Calculated properties

| Formula | Space group | Case | measured | Functional | Remark | Formation energy [eV per atom] |
|---|---|---|---|---|---|---|
| Al₄CO₄ | #36 | - | formation enthalpy = -2303 kJ/mol (powder, 298.15 K, vapour pressure measurements) | SevenNet-l3i5 (machine-learned potential) | - | -2.32 |
| Ti₅Cr | #65 | - | - | WC | doubtful: it includes the strain energy of another functional's geometry | 0.03 |
| Pb4SbBr5 | C2/m | - | - | DFT-r2SCAN | - | -0.90 |
| Zr₃GeP | #63 | - | - | PET-MAD-S 1.6 (machine-learned potential) | doubtful: it relaxed to a cell whose proportions differ from the given one's by over 8% | -1.07 |
| SrLi₂Au₂Al₂ | #166 | - | - | DFT-r2SCAN | - | -0.49 |
| MoO3 | P6/mmm | - | MoO3 (Pnma): formation enthalpy = -714 kJ/mol | DFT-PBEsol | - | -1.69 |
| MnCo₂Ir₂ZnGa₂ | #99 | - | - | rVV10 | doubtful: it includes the strain energy of another functional's geometry | -0.22 |
| Lu₄FeCd₃ | #123 | - | - | DFT-HSE06 | - | -0.13 |
| Mn₄Fe₂Pd₂CoNi₃ | #107 | - | - | SevenNet-l3i5 (machine-learned potential) | - | -0.06 |
| Ni₃CoInBi | #187 | - | - | DFT-HSE06 | - | 0.25 |
| Hg2Mg3Te5 | R3m | - | - | DFT-HSE06 | - | -0.73 |
| FeCo₄Zn₂Sn | #123 | - | - | DFT (LDA) | - | -0.04 |
| KBa₂O₆Br | #148 | - | - | revTPSS | doubtful: it includes the strain energy of another functional's geometry | -1.37 |
| InAlBSb₃ | #8 | Cm chemical order, 57% hetero-pairs | - | DFT-r2SCAN | doubtful: it includes the strain energy of another functional's geometry | 0.08 |
| RhCo₂Ni₈ | #12 | - | - | MS-B86bl | doubtful: it includes the strain energy of another functional's geometry | 0.00 |
| Li₅RhO₄ | #12 | - | - | MACE-MPA-0 (machine-learned potential) | - | -1.67 |
| ScHfPb | #129 | - | - | DFT (LDA) | doubtful: it includes the strain energy of another functional's geometry | -0.38 |
| B2 MgY | #221 | - | formation enthalpy = -25.2 kJ/mol (powder) | DFT-PBEsol | - | -0.10 |
| Na₂Sb₂SeS₃ | #166 | - | - | PET-OMAD-S (machine-learned potential) | doubtful: the cell's symmetry or starting geometry may have kept it from a lower structure | -0.65 |
| Fe₂CoNi₉ | #123 | - | - | DFT-r2SCAN | - | -0.08 |
| Fe₇Co₂ | #164 | - | - | DFT-PBEsol | - | -0.01 |
| Pd₃Ge₄ | #12 | - | - | MACE-MPA-0 (machine-learned potential) | - | -0.31 |
| MnCo₃Fe₂Ni₂ | #115 | - | - | DFT-HSE06 | not the ground state; doubtful: it includes the strain energy of another functional's geometry | -0.01 |
| ZrTiMoN3 | I4mm | - | - | MACE-MPA-0 (machine-learned potential) | - | -1.25 |
| Ba₂SrCdTe₄ | #74 | Imma chemical order, 62% hetero-pairs | - | DFT-PBEsol | - | -1.31 |
| MgPb₄SSe₄ | #87 | - | - | DFT-PBEsol | - | -0.66 |
| KBrI6 | C2/m | - | - | DFT (LDA) | doubtful: it includes the strain energy of another functional's geometry | -0.80 |
| WMo5N3 | P3m1 | - | - | DFT-PBEsol | - | -0.35 |
| C24H14N2O2Se2 | P21/c | - | - | mBEEF | doubtful: it includes the strain energy of another functional's geometry | -0.07 |
| LaZnGa | #74 | - | - | rev-vdW-DF2 | doubtful: it includes the strain energy of another functional's geometry | -0.48 |
| C₁₆H₂₂Br₆F₂P₂Sn | #2 | - | - | vdW-DF2 | - | -0.38 |
| RbBaRhF₆ | #216 | - | - | MS2 | doubtful: it includes the strain energy of another functional's geometry | -2.63 |